Simulation summary

AlScO3 perovskite [Pnma, no. 62]
functional: r²SCAN+rVV10
bulk modulus: 233 GPa
observed: bulk modulus = 218 GPa (orthorhombic perovskite, 298 K)

monoclinic W2YbKO8
functional: DFT (PBEsol)
lattice constant a: 10.637 Å
lattice constant b: 10.290 Å
lattice constant c: 7.454 Å
cell angle β: 130.81 degrees

WOCl4 [I4, no. 79]
functional: HSE06 hybrid DFT
calculated least direct gap: 3.11 eV

2H-WSe2
functional: revPBE+D3
remark: the highest polar mode's
TO phonon at Γ: 306 cm⁻¹

C40 NbSi2 [P6222, no. 180]
functional: PET-OMATPES (a learned potential that was trained on r²SCAN), at its own relaxed structure and not DFT's
formation energy: -0.5 eV per atom
observed: formation enthalpy = -138.2 kJ/mol

Bi2Sr2O5 [Pnma, no. 62]
functional: optB88-vdW
lattice constant a: 14.395 Å
lattice constant b: 6.216 Å
lattice constant c: 7.668 Å
observed: a = 14.307 Å (powder XRD, on the paper's own axes)

K3B6O10Br [R3m, no. 160]
functional: r²SCANh
lattice constant a: 10.094 Å
lattice constant c: 8.847 Å
observed: a = 10.115, c = 8.859 Å (single crystal)

C16 Zr2Ni [I4/mcm]
functional: optB86b-vdW
longitudinal speed of sound: 4.60 km/s
transverse speed of sound: 1.73 km/s
Debye temperature: 219 K
observed: longitudinal speed of sound = 4.3 km/s (tetragonal CuAl2-type, 300 K, ultrasonic sound velocity), transverse speed of sound = 1.801 km/s (tetragonal CuAl2-type, 300 K, ultrasonic sound velocity), Debye temperature = 228 K (polycrystal, 295 K, from elastic constants, from measured room-temperature speeds of sound)

Ni3TeO6 [R3, no. 146]
functional: rVV10
volume: 11 Å³ per atom
observed: volume = 10.37 Å³/atom (292 K, diffraction)

BaSO4 [Pnma, no. 62]
functional: r²SCAN, Reuss's bound at 300 K
bulk modulus: 53 GPa
observed: bulk modulus = 54.5 GPa (barite, isotropic polycrystal average)

wolframite TaInO4
functional: rVV10
formation energy: -2.5 eV per atom

VMoO5 [P4/n]
functional: HSEsol
spin moment of V: 0.65 μB
observed: ordered moment = 0.41 μB (for V, 2 K, neutron powder diffraction)

berndtite (SnS2) [P-3m1, no. 164]
functional: PBE0
remark: the highest polar mode's
TO phonon at Γ: 356 cm⁻¹

filled skutterudite Os4CeP12
functional: SCAN
volume: 15 Å³ per atom

OsNaO3 [Pnma, no. 62]
functional: r²SCAN0
calculated least direct gap: 2.96 eV
observed: band gap = 0.1 eV (extrapolated to 0 K, by optical conductivity)

orthorhombic MnTbO3
functional: revPBE
remark: in its own antiferromagnetic order; 4f moments left out
magnetic moment: 0.0 μB per atom

EuVO4 [I41/amd], on the r2SCAN structure
functional: B3LYP
calculated band gap: 3.5 eV

TbN [Fm-3m, no. 225]
functional: HSEsol
volume: 15 Å³ per atom
observed: volume = 15.01 Å³/atom (diffraction)

KSb5S8 [Pc, no. 7]
functional: r²SCAN-L
lattice constant a: 8.355 Å
lattice constant b: 19.755 Å
lattice constant c: 12.356 Å
cell angle β: 131.63 degrees

α-Ta5Si3 [I4/mcm, no. 140]
functional: HSE06 hybrid DFT
volume: 16 Å³ per atom
observed: volume = 15.44 Å³/atom (diffraction)

MoCdTeO6 [P-421m, no. 113]
functional: PBE+U
calculated band gap: 3.2 eV
observed: band gap = 3.59 eV (tetragonal)

HgF [I4/mmm]
functional: AM05
volume: 20 Å³ per atom
observed: volume = 18.25 Å³/atom (diffraction)

BaTe4O9 [C2/c, no. 15]
functional: HSEsol
electronic permittivity: 3.94

Ti10SrBa9O30 [P4, no. 75]
functional: B3LYP
lattice constant a: 8.837 Å
lattice constant c: 8.655 Å